{"compound": "SrRu2O6", "space_group": "P-31m", "system": "+2.25% shear strain between [1-100] and [0001]", "method": "DFT-PBEsol", "remark": "without LO-TO splitting", "highest zone-center phonon frequency [cm-1]": 653, "observed": "unstrained SrRu2O6 (layered hexagonal, Ru honeycomb, P-31m): highest zone-centre phonon = 632.5 cm⁻¹ (powder, 300 K, polarized Raman)"}
{"compound": "ordered MgS₀.₅Se₀.₂₅Te₀.₂₅", "space_group": "P4mm, no. 99", "method": "AM05", "formation energy [eV/atom]": -1.18}
{"compound": "ordered In₀.₇₅Ga₀.₂₅As₀.₂₅Sb₀.₇₅", "space_group": "R3m, no. 160", "method": "AM05", "calculated band gap [eV]": 0.00}
{"compound": "AgTlGeBr6", "space_group": "P312", "method": "DFT-HSE06", "calculated band gap [eV]": 1.65}
{"compound": "B₇P₂As₃Sb₂", "space_group": "R3m, no. 160", "system": "ε_biax = +1.2% in the (112̄0) plane", "method": "GFN1-xTB (tight binding)", "calculated band gap [eV]": 0.71}
{"compound": "ordered TiNiCuIn₀.₅Al₀.₅", "space_group": "P4̄m2, no. 115", "method": "DFT-HSE06", "calculated band gap [eV]": 0.00}
{"compound": "B4AlSb3As2", "space_group": "Imm2", "system": "+2.25% uniaxial strain along [001]", "method": "DFT-HSE06", "calculated band gap [eV]": 0.00}
{"compound": "ScCuPb", "space_group": "F-43m", "method": "DFT-PBEsol", "density of states within about 0.2 eV of the Fermi level [states/eV per atom]": 0.175, "mean Fermi velocity [10⁵ m/s]": 4.097, "shear modulus (Hill average) [GPa]": 50.22, "Young's modulus (Hill average) [GPa]": 125.9, "elastic constant C11 [GPa]": 148.4, "elastic constant C12 [GPa]": 53.66}
{"compound": "Cu3Au-type Pt₃Cd", "system": "using the Pt₃In cell parameters", "method": "DFT-r2SCAN", "lowest optical phonon at the zone centre (negative if imaginary) [cm⁻¹]": 108.8}
{"compound": "LuCuGe", "space_group": "P6₃/mmc, no. 194", "method": "DFT-HSE06", "remark": "without LO-TO splitting", "highest zone-center phonon frequency [cm-1]": 244}
{"compound": "KLiCdS₂", "space_group": "P3m1, no. 156", "method": "PBEsol on HSE06 bands + spin-orbit coupling", "electron mobility at 300 K (mean over directions) [cm²/(V s)]": 126.9, "electron mobility at 300 K (in the basal plane) [cm²/(V s)]": 141.8, "electron mobility at 300 K (along c) [cm²/(V s)]": 97.12}
{"compound": "ordered Cs₀.₅Rb₀.₅LiHgS₂", "space_group": "Cmm2, no. 35", "method": "DFT-PBEsol", "static dielectric constant": 10.8}
{"compound": "Rb₄H₂O₂BrCl", "space_group": "Pm, no. 6", "method": "r²SCAN+D3(BJ)-ATM", "volume [Å³/atom]": 24.8}
{"compound": "Sr₂HfS₄", "space_group": "Pbam, no. 55", "system": "-0.5% [010] uniaxial strain", "method": "Hartree-Fock+SOC", "calculated smallest direct gap [eV]": 8.704}
{"compound": "La₈AgAuAl₂", "space_group": "I4/mmm, no. 139", "method": "DFT-PBEsol", "volume [Å³/atom]": 28.0}
{"compound": "ordered Hg₀.₂Cd₀.₈S₀.₂Te₀.₈", "space_group": "R3m, no. 160", "system": "using the HgZn₄STe₄ cell parameters", "method": "DFT-PBEsol", "remark": "without LO-TO splitting", "highest zone-center phonon frequency [cm-1]": 311}
{"compound": "NbPtSi", "space_group": "P4/nmm, no. 129", "method": "DFT (LDA)", "formation energy [eV/atom]": -0.68}
{"compound": "RbC₂N₂Br", "space_group": "C2/m, no. 12", "system": "ε_biax = -2.25% in the (001) plane, all other strains zero", "method": "evGW@r²SCAN", "calculated smallest direct gap [eV]": 9.331}
{"compound": "Ca2GeI6", "space_group": "R-3m", "method": "r²SCAN+D3(BJ)", "calculated band gap [eV]": 2.25}
{"compound": "Bi₂OSe₂", "space_group": "Cmc2₁, no. 36", "method": "r²SCAN+D3(BJ)-ATM", "mean electron effective mass [m_e]": 0.32}
{"compound": "ordered Ga₀.₇₅Al₀.₂₅P₀.₅Sb₀.₅", "space_group": "Cmm2, no. 35", "method": "PET-OMAD-S (machine-learned potential)", "elastic Debye temperature [K]": 308.4}
{"compound": "RbCaSb", "space_group": "P4/nmm, no. 129", "method": "DFT-PBEsol", "formation energy [eV/atom]": -0.81}
{"compound": "diplatinum silicide", "space_group": "Fm3̄m, no. 225", "method": "PET-OMAD-S (machine-learned potential)", "formation energy [eV/atom]": -0.75, "observed": "Pt2Si (I4/mmm): formation enthalpy = -213.4 kJ/mol"}
{"compound": "Y3InO6", "space_group": "R3", "method": "DFT-PBEsol", "mean electron effective mass [m_e]": 0.44}